We ran RPBE on a 2D form of NbV₃S₄Se₄ and found that its density of states N(E) averaged over approximately E_F ± 0.4 eV is 0.568 states/eV per atom, its spin polarisation near the Fermi level is 26.90 % and its highest spin moment of any atom is 0.975 Bohr magnetons.
When the (100) surface of TlSe-type TlInS2 (I4/mcm) (15.5 Å film) is calculated with HSE06@PBE, the calculated E_g is 1.61 eV. As measured, bulk TlInS2 (C2/c) has a band gap of 2.2 eV (indirect).
We ran PBEsol on wurtzite cadmium telluride (P6₃mc, no. 186) and found that its volume per atom is 34.2 Å³ per atom. When CdTe (F-43m) is measured, the volume is 34.01 Å³/atom (diffraction).
We ran PBE+D3(BJ) on P_Te in ordered MoSSe₀.₅Te₀.₅ (P3m1, no. 156) (1 in 4) (remark: doubtful) and found that its net spin magnetic moment per cell is 0.001 Bohr magnetons and its highest spin moment of any atom is 0.000 Bohr magnetons.